Computed values

Task: estimate the r2SCAN+SOC result for Hf3Al [Pm-3n].
Answer: mean atomic volume 20 Å³/atom

Q: What does PBEsol give for TiRu<sub>6</sub>Si<sub>5</sub> [Cmmm, #65]?
A: The mean atomic volume is 13 Å³/atom.

Q: What does r2SCAN give for Ti<sub>6</sub>CSe<sub>2</sub> [C2/m, #12] ((001) biaxial strain, ε = -3.6%)?
A: The mean atomic volume is 14 Å³/atom.

Task: estimate the PBEsol result for V<sub>2</sub>MoGe<sub>6</sub> [C222, #21].
Answer: mean atomic volume 14 Å³/atom

Task: estimate the CAM-B3LYP result for orthopyroxene MgGeO<sub>3</sub>.
Answer: mean atomic volume 11 Å³/atom
As measured, MgGeO3 (C2/c) has a volume of 10.88 Å³/atom (293 K, diffraction).

Q: What does MACE-MPA-0 (machine-learned potential) give for Cu6GeO8 [Fm-3m] (at 6 GPa)?
A: The mean atomic volume is 12 Å³/atom.

Task: estimate the PET-OMat-S (machine-learned potential) result for Fe<sub>4</sub>CoPd<sub>3</sub> [P4/mmm, #123].
Answer: mean atomic volume 13 Å³/atom

Task: estimate the PBEsol result for ZrNH [P4<sub>2</sub>22, #93].
Answer: mean atomic volume 11 Å³/atom

Task: estimate the r2SCAN result for CdHfO<sub>3</sub> [R-3, #148] (pressure: 6 GPa).
Answer: mean atomic volume 13 Å³/atom

Task: estimate the PBEsol result for Hg<sub>2</sub>Zn<sub>5</sub>S<sub>7</sub> [I-4m2, #119].
Answer: mean atomic volume 21 Å³/atom

Task: estimate the r2SCAN result for rock-salt MgSe [Fm-3m] (at 2 GPa).
Answer: mean atomic volume 20 Å³/atom

Task: estimate the PBEsol result for Fe7Ni [Cmmm] (+1.2% biaxial strain in the (001) plane).
Answer: mean atomic volume 11 Å³/atom

Task: estimate the GFN1-xTB (tight binding) result for Ga<sub>3</sub>PAs<sub>2</sub> [P-3m1, #164].
Answer: mean atomic volume 19 Å³/atom

Q: What does HSE06+D3 give for C<sub>14</sub>H<sub>8</sub>O<sub>2</sub> [P2<sub>1</sub>/c, #14] (pressure: 1.5 GPa)?
A: The mean atomic volume is 9 Å³/atom.
Experiment gives C14H8O2 (P21/c) at ambient pressure a volume of 9.86 Å³/atom (230 K, diffraction).

Q: What does PBEsol give for CaRuCuSi2 [C2]?
A: The mean atomic volume is 16 Å³/atom.

Task: estimate the PET-OMat-S (machine-learned potential) result for Mg<sub>2</sub>Sc<sub>6</sub>O [Fm-3m, #225] ((110) biaxial strain, ε = -3%).
Answer: mean atomic volume 20 Å³/atom

Task: estimate the SevenNet-0 (machine-learned potential) result for RbSbV<sub>2</sub>O<sub>6</sub> [I-42m, #121] (pressure: 3 GPa).
Answer: mean atomic volume 12 Å³/atom

Task: estimate the r2SCAN result for Sr<sub>3</sub>Ga<sub>3</sub>Ge<sub>2</sub>NbO<sub>14</sub> [P321, #150].
Answer: mean atomic volume 14 Å³/atom

Q: What does HSE06 give for YCuSnS3 [P21/m] (+3% biaxial strain in the (001) plane)?
A: The mean atomic volume is 23 Å³/atom.

Q: What does AM05 give for TaOF<sub>2</sub> [P4/mmm, #123]?
A: The mean atomic volume is 16 Å³/atom.

Q: What does MS2 give for Sr4BaS5 [I4/mmm]?
A: The mean atomic volume is 29 Å³/atom.

Q: What does SevenNet-l3i5 (machine-learned potential) give for Ba<sub>2</sub>SrSn<sub>2</sub>O<sub>7</sub> [I4/mmm, #139] (pressure: 5 GPa)?
A: The mean atomic volume is 15 Å³/atom.

Task: estimate the PET-OMat-S (machine-learned potential) result for Hf<sub>4</sub>Pt<sub>4</sub>InGaSb<sub>2</sub> [I-4, #82].
Answer: mean atomic volume 21 Å³/atom

Q: What does r2SCAN give for In3Sc2P5 [R-3m]?
A: The mean atomic volume is 20 Å³/atom.